Computed values

Formula & Symmetry & System & Theory & Remark & Result & experimental value \\
\hline
Sr2Hg4CdSn & R-3m & - & PBE & - & average volume per atom 28.0 Å^3/atom & - \\
ordered SnS1.5Te0.5 & #166 & - & PET-OMAD-S (machine-learned potential) & - & average volume per atom 25.1 Å^3/atom & - \\
Sc6CoTe2 & #189 & uniaxial [0001] strain of -1.5%, laterally clamped & PBEsol & - & mean nearest-neighbour distance 2.798 angstrom; d_min(Co–first shell) 2.566 angstrom; d_max from Co to its first coordination shell 2.566 angstrom & - \\
thortveitite-type Mg2As2O7 & - & +1.6% [100] uniaxial strain & CHGNet 0.3.0 (machine-learned potential) & - & average volume per atom 12.4 Å^3/atom & unstrained Mg2As2O7 (C2/m): volume = 11.77 Å³/atom (diffraction) \\
rock-salt TiC & Fm-3m & -0.75% biaxial strain in the (001) plane & PET-OMat-S (machine-learned potential) & without LO-TO splitting & highest optical phonon frequency at Γ 489 cm^-1 & - \\
ordered Sn0.25Ge0.25Si0.5O2 & #71 & +3% shear deformation between [001] and [100] & PBEsol & - & lowest Γ-point phonon frequency excluding acoustic modes (imaginary reported as negative) 132.1 cm^-1; average electronic part of the relative permittivity 3.998; polarization-averaged long-wavelength refractive index 2.000 & - \\
WO3 & #129 & biaxial ε∥ = -1%, (001) plane & LDA & - & calculated minimum vertical band gap 0.560 eV & unstrained WO3 (P21/c): smallest direct gap = 3.5 eV (direct optical gap, photoelectrochemical) \\
CuHFCl & #160 & biaxial ε∥ = +1%, (0001) plane & PBE+D3(BJ) & - & average volume per atom 17.7 Å^3/atom & - \\
zinc-blende HgSe & #216 & - & AM05 & - & isotropic aggregate VP 2.939 km s⁻¹; polycrystalline transverse sound velocity 1.383 km s⁻¹; Debye temperature from elastic constants 150.3 K & Debye temperature = 151 K \\
Sc3YIn2Al3N9 & #157 & - & PBEsol & - & average volume per atom 10.9 Å^3/atom & - \\
eskolaite (Cr2O3) & - & -2.25% [0001] uniaxial strain & LDA & doubtful: the k-points may have missed a band edge, or a crossing of bands & calculated E_gap 1.37 eV & unstrained Cr2O3 (eskolaite, R-3c): band gap = 3.5 eV \\
WRu2Al & #225 & - & PBEsol & - & elastic modulus C44 127.7 GPa; ν_VRH 0.404 & - \\
PbFeO2 & #123 & - & PET-OMat-S (machine-learned potential) & - & GH 30.98 GPa; modulus of elasticity (Hill average) 84.30 GPa; elastic modulus C11 142.9 GPa; elastic modulus C12 79.65 GPa; elastic modulus C13 76.30 GPa; elastic modulus C33 157.2 GPa & - \\
Be3Cd4SeTe6 & #8 & - & PBEsol & - & ΔEf -0.36 eV/atom & - \\
Ge3SiO8 & C2 & -1% biaxial strain in the (001) plane & HSE06@PBE & - & calculated minimum vertical band gap 5.778 eV & - \\
MnCl2 & #12 & +3% shear deformation between [010] and [100] & LDA+U & - & maximum site-projected spin moment 4.569 μB & - \\
MgTiO3 & #99 & - & SevenNet-l3i5 (machine-learned potential) & - & ΔEf -2.75 eV/atom & MgTiO3 (R-3): formation enthalpy = -1572 kJ/mol, or -3.258 eV/atom (powder, 298 K, quoted from thermochemical tables) \\
GeBi2Sb2Te7 & #156 & - & rev-vdW-DF2 & - & average volume per atom 32.5 Å^3/atom & - \\
RuNiCu2 & Cm & -2% biaxial strain in the (100) plane & PBE & - & d_max from Ni to its first coordination shell 2.664 angstrom; εzz (z normal to the (100) plane) 1.505 % & - \\
WMoO5 & #38 & biaxial ε∥ = -1.5%, (100) plane & PBE & - & d_max from Mo to its first coordination shell 2.174 angstrom; εzz (z normal to the (100) plane) 0.178 % & - \\
ScInN2 & P4/mmm & -0.5% uniaxial strain along [110] & LDA & doubtful & harmonic average of the effective mass of holes over crystal directions 0.494 mₑ & - \\
Be3ZnO4 & Amm2 & - & PBEsol & - & calculated minimum vertical band gap 3.568 eV & - \\
Ca2HfSnO6 & #225 & - & SevenNet-l3i5 (machine-learned potential) & - & ΔEf -2.68 eV/atom & - \\
Sr2TiPbO6 & #225 & - & PBE & - & calculated E_gap 1.83 eV & - \\
GeO2 & #141 & - & rSCAN & doubtful: it includes the strain energy of another functional's geometry & ΔEf -1.76 eV/atom & GeO2 (hexagonal, P3121): formation enthalpy = -1.904 eV/atom (298 K) \\
Ti2AgCu & P4mm & +1.5% biaxial strain in the (001) plane & PBEsol & - & N(EF) 0.621 states/eV per atom; average electron speed at the Fermi level 3.576 10⁵ m/s & - \\
HoCoCd2Ga3 & #115 & biaxial ε∥ = -1.5%, (001) plane & PBE & - & net magnetic moment μ 0.53 Bohr magnetons per atom & - \\
SnMgO2 & #8 & - & PBE+D3 & - & calculated E_gap 2.41 eV & - \\
Ir2NiCoAl4 & #65 & - & PBEsol & - & average DOS within approximately ±0.2 eV of the Fermi level 0.407 states/eV per atom & - \\
GaN5O14 & I-4 & at 4.5 GPa & r2SCAN+D3(BJ) & - & average volume per atom 10.2 Å^3/atom & GaN5O14 (C2) at ambient pressure: volume = 12.78 Å³/atom (173 K, diffraction) \\
NbWTe4 & - & two-dimensional crystal, +1.5% in-plane biaxial strain & PBE & - & vacuum work function 4.95 eV & - \\
Hg4ZnS5 & R3m & -0.8% biaxial strain in the (10-10) plane & PBE+D3 & - & average volume per atom 24.6 Å^3/atom & - \\